With SCAN+rVV10, we obtain for InGaSSe in Pm, no. 6 a hole effective mass (harmonic mean over directions) of 0.317 m_e.

With MACE-MPA-0 (machine-learned potential), we obtain for TaPtCu in P$\bar{6}$m2, no. 187 a Voigt–Reuss–Hill shear modulus of 74.27 GPa, a Young's modulus E in the Hill approximation of 201.7 GPa, a single-crystal elastic constant C11 of 379.2 GPa, a single-crystal elastic constant C12 of 203.9 GPa, a single-crystal elastic constant C13 of 127.5 GPa and a single-crystal elastic constant C33 of 449.8 GPa.

With DFT-PBEsol, we obtain for In$_{5}$Al$_{2}$P$_{4}$As$_{3}$ in R3m, no. 160 (+1.6% (0001) biaxial strain) a V/N of 25.6 Å³/atom.

Calculations on rock-salt BaO in Fm$\bar{3}$m, no. 225 (-0.5% (110) biaxial strain) with DFT (LDA) yield an energy relative to the unstrained structure of 0.460 meV atom⁻¹ and a mean biaxial stress (tension positive) of -0.740 GPa.

With DFT-r2SCAN, we obtain for Fe$_{2}$As$_{2}$O$_{7}$ in C2/m, no. 12 (remark: doubtful: it relaxed to a cell whose proportions differ from the given one's by over 8%) a lowest q = 0 optical phonon frequency ν$_{opt}$ (minus sign if imaginary) of -57.51 cm⁻¹.

Calculations on alpha-As2Te3 in C2/m with SevenNet-l3i5+D3(BJ) (machine-learned potential) (remark: without LO-TO splitting) yield a highest-frequency Γ mode without LO–TO splitting of 184 cm⁻¹. Experiment gives it a highest zone-centre phonon of 200 cm⁻¹ (alpha, monoclinic, powder, 300 K, Raman spectroscopy).

With BLYP, we obtain for triclinic Br3CdCl3RbSb in #1 (-1.6% strain applied along the [100] axis) a V/N of 39.4 Å³/atom.

Calculations on Al$_{3}$B$_{2}$As$_{5}$ in Imm2, no. 44 (+3% (100) biaxial strain) with DFT-HSE06 yield a computed band gap E$_{g}$ of 1.16 eV.

With LDA (VWN), we obtain for Pd$_{3}$Zn in Pm$\bar{3}$m, no. 221 (+0.75% (001) biaxial strain) a density of states within about 0.2 eV of the Fermi energy of 1.051 states/eV per atom and an average Fermi velocity of 3.518 10⁵ m/s.

Calculations on Zr$_{3}$MoPt$_{2}$Si$_{3}$ in Amm2, no. 38 with DFT-HSE06 yield a computed band gap E$_{g}$ of 0.00 eV.

With DFT-HSE06, we obtain for Ba$_{4}$ZnCdAs$_{4}$ in Cm, no. 8 a computed band gap E$_{g}$ of 1.06 eV.

With DFT-HSE06, we obtain for Cs2MoOCl5 in I4mm a total magnetic moment per atom of 0.11 μB/atom.

With DFT-HSE06, we obtain for VHf$_{2}$S$_{3}$Se$_{3}$ in P3m1, no. 156 (using the VPt$_{2}$S$_{3}$Se$_{3}$ cell parameters) a density of states within about 0.2 eV of the Fermi energy of 0.077 states/eV per atom, a spin polarization near the Fermi level of 82.46 % and a largest local magnetic moment (spin contribution) of 1.338 μB.

With PET-MAD-S 1.6+D3(BJ) (machine-learned potential), we obtain for CaAlAsO in P6$_{3}$mc, no. 186 a K$_{0}$ of 76 GPa.

With DFT-HSE06, we obtain for 8H-ZnS (P = 3 GPa) a computed band gap E$_{g}$ of 3.56 eV. As measured, ZnS (8H, P63mc) at ambient pressure has a band gap of 3.83 eV.

With DFT-PBEsol, we obtain for CaZrCo$_{2}$ in P4/mmm, no. 123 a spin polarization near the Fermi level of 6.93 % and a largest local magnetic moment (spin contribution) of 0.292 μB.

With HSEsol, we obtain for Ca$_{4}$CuZn in P4/mmm, no. 123 (using the Ca$_{4}$AuZn cell parameters) a density of states within about 0.2 eV of the Fermi energy of 0.759 states/eV per atom.

With EAM (force field), we obtain for TiAg$_{3}$ in P6$_{3}$/mmc, no. 194 a V/N of 17.4 Å³/atom.

With DFT-r2SCAN, we obtain for ScGe in Pnma, no. 62 a density of states within about 0.2 eV of the Fermi energy of 0.425 states/eV per atom.

Calculations on Ru3Al in Fm-3m with MACE-MPA-0 (machine-learned potential) yield a lowest q = 0 optical phonon frequency ν$_{opt}$ (minus sign if imaginary) of 73.34 cm⁻¹.

With r²SCAN+D3(BJ)-ATM, we obtain for LuNbO$_{4}$ in P2/c, no. 13 a heat of formation of -3.45 eV atom⁻¹.

Calculations on La$_{3}$Ga$_{2}$ in I4/mmm, no. 139 (-3% (001) biaxial strain) with DFT-HSE06 yield a computed band gap E$_{g}$ of 0.00 eV.

Calculations on LiInSe$_{2}$ in R$\bar{3}$m, no. 166 with DFT-HSE06 yield a computed band gap E$_{g}$ of 1.63 eV. As measured, LiInSe2 (orthorhombic, Pna21) has a band gap of 2.86 eV (direct).

With DFT-r2SCAN, we obtain for Lu$_{2}$SSeH$_{2}$ in P$\bar{3}$m1, no. 164 (remark: without LO-TO splitting) a highest-frequency Γ mode without LO–TO splitting of 1201 cm⁻¹.

With DFT-PBEsol, we obtain for CdHgS2 in I-42d (+1.5% biaxial strain in the (100) plane) an energy relative to the unstrained structure of 1.554 meV atom⁻¹ and a mean biaxial stress (tension positive) of 0.660 GPa.

With r²SCAN+SOC, we obtain for TaNbCo$_{3}$Cu in R3m, no. 160 (+1.5% (0001) biaxial strain) a density of states within about 0.2 eV of the Fermi energy of 1.037 states/eV per atom, an energy relative to the unstrained structure of 7.937 meV atom⁻¹ and a mean biaxial stress (tension positive) of 6.448 GPa.

With DFT (LDA), we obtain for Ni$_{2}$InSn in P6$_{3}$/mmc, no. 194 a heat of formation of -0.22 eV atom⁻¹.

With DFT-r2SCAN, we obtain for Ag4Zn2InGa in Cmmm (+1.5% uniaxial strain along [001]) a cell length a of 5.833 Å, a unit-cell parameter b of 7.808 Å, a lattice parameter c of 6.006 Å, a density of 9.068 g/cc, an average nearest-neighbor distance of 2.850 Å and a shortest Zn–neighbor distance in the first coordination shell of 2.838 Å.

Calculations on Fe3Co4Ge in P4/mmm (at 4 GPa) with DFT-r2SCAN yield a total magnetic moment per atom of 1.96 μB/atom.

Calculations on In$_{2}$AlNSb$_{2}$ in I$\bar{4}$m2, no. 119 with DFT-PBEsol yield a density of states within about 0.2 eV of the Fermi energy of 0.317 states/eV per atom.

With vdW-DF-cx, we obtain for HfMo$_{2}$Si$_{2}$C$_{5}$ in P3m1, no. 156 a V/N of 12.4 Å³/atom.

With DFT-HSE06, we obtain for Pt$_{4}$AuCu in P4/mmm, no. 123 (remark: doubtful: it includes the strain energy of another functional's geometry) a heat of formation of -0.04 eV atom⁻¹.